Simulation summary

| Formula | Symmetry | Case | Method | Result | expt. |
|---|---|---|---|---|---|
| cadmium telluride CdTe | - | (111)-plane biaxial strain: +3% | DFT (r2SCAN) | atomic volume 36.5 A^3/atom | unstrained CdTe (F-43m): volume = 34.01 Å³/atom (diffraction) |
| Hg3AsSe4I | - | sheet, ε_biax = +0.5% in plane | DFT (LDA) | computed lowest direct bandgap 2.146 eV | - |
| hexagonal niobium ruthenium molybdenum carbide NbRu4MoC6 | P-6m2, no. 187 | uniaxial strain ∥ [0001]: +1.5% | MACE-MPA-0 (machine-learned potential) | elastic strain energy 3.487 meV atom⁻¹; uniaxial stress (tension positive) 7.530 GPa | - |
| trigonal sodium vanadium oxide Na4V5O12 | P-3, no. 147 | - | PBE+U | formation energy per atom -2.34 eV per atom | - |